In<sub>4</sub>PAsSb<sub>2</sub> in P3m1, #156 by HISS+SOC → computed VBM–CBM gap 0.16 eV
SnPb<sub>2</sub>MgSe<sub>4</sub>(010) surface in C2/m, #12, 6.3 Å thick by DFT (PBEsol) → computed VBM–CBM gap 0.00 eV
RbSe in P-62m, #189 by revTPSS → computed VBM–CBM gap 1.23 eV
In<sub>5</sub>NP<sub>3</sub>As in Cm, #8 by HISS → computed VBM–CBM gap 0.38 eV
MoZnN<sub>2</sub>(11-20) surface in P6<sub>3</sub>mc, #186, 4.3 Å thick by r²SCAN+SOC (remark: doubtful: the gap is so narrow that the bands may be crossed or inverted) → computed VBM–CBM gap 0.14 eV
RhIr<sub>2</sub>(001) surface in Immm, #71, 8.1 Å thick by HISS → computed VBM–CBM gap 0.00 eV
Mg2GeS2Te in Cm by optB88-vdW → computed VBM–CBM gap 0.74 eV
ZrGa2Al in I-4m2, (100) surface, 5.8 Å film by HISS → computed VBM–CBM gap 0.00 eV
CsO<sub>3</sub>Cl(11-20) surface in R3m, #160, 12.7 Å thick by DFT (LDA) → computed VBM–CBM gap 5.24 eV
BiSbP<sub>2</sub>S<sub>2</sub> in P1, #1 by r²SCAN+rVV10 → computed VBM–CBM gap 0.87 eV
PdBaO<sub>3</sub>(10-10) surface in P6<sub>3</sub>mc, #186, 14.7 Å thick by hybrid DFT (HSE06) → computed VBM–CBM gap 3.26 eV
1T-palladium diselenide, 2D sheet, number of layers: 4 by HSEsol → computed VBM–CBM gap 0.00 eV [expt.: PdSe2 (puckered pentagonal layered, Pbca): band gap = 0.59 eV (few layers, film, 15 layers, 300 K, optical absorption)]
BaZn2AlGa4 in Immm by HSEsol → computed VBM–CBM gap 0.00 eV
Ba3Al2Ge2 in Immm by hybrid DFT (HSE06) → computed VBM–CBM gap 0.00 eV
Cd<sub>2</sub>Zn<sub>2</sub>Fr<sub>4</sub>Sb<sub>3</sub>As in Imm2, #44 by hybrid DFT (HSE06) → computed VBM–CBM gap 0.00 eV
CuLi<sub>5</sub>O<sub>4</sub> in P-1, #2 by hybrid DFT (HSE06) → computed VBM–CBM gap 2.75 eV
SnPd<sub>2</sub>Ca(001) surface in Pmmn, #59, 10.6 Å thick by hybrid DFT (HSE06) → computed VBM–CBM gap 0.00 eV
Zn<sub>2</sub>NBr(100) surface in Pna2<sub>1</sub>, #33, 9.3 Å thick by HISS+SOC → computed VBM–CBM gap 3.43 eV [expt.: bulk Zn2NBr (Pna21): band gap = 3.28 eV]
AgBC<sub>4</sub>PN<sub>3</sub> in R3m, #160 by hybrid DFT (HSE06) → computed VBM–CBM gap 5.07 eV
AuCuGa2O4 in P-6m2, (11-20) surface, 7.5 Å film by hybrid DFT (HSE06) → computed VBM–CBM gap 1.33 eV
MoLaO<sub>4</sub> in I4<sub>1</sub>/amd, #141 by DFT (PBEsol) → computed VBM–CBM gap 0.00 eV
Ga<sub>3</sub>Cu<sub>3</sub>Pd(0001) surface in P6<sub>3</sub>/m, #176, 8.3 Å thick by DFT (r2SCAN) → computed VBM–CBM gap 0.00 eV
NiHfY(101) surface in P4/nmm, #129, 14.6 Å thick by hybrid DFT (HSE06) → computed VBM–CBM gap 0.00 eV
HfTiS2Se2 in P2/m, sheet, 1 layer by DFT (r2SCAN) → computed VBM–CBM gap 0.19 eV